{"formula": "MgBr2", "sg": "P4_2/mnm", "xc": "r2SCAN meta-GGA", "remark": "without LO-TO splitting", "highest optical phonon frequency at Γ [cm⁻¹]": 278}
{"formula": "delafossite CuInO2", "xc": "DFT (PBEsol)", "volume [Å³ per atom]": 13.7, "lab value": "volume 13.60 Å³/atom (diffraction)"}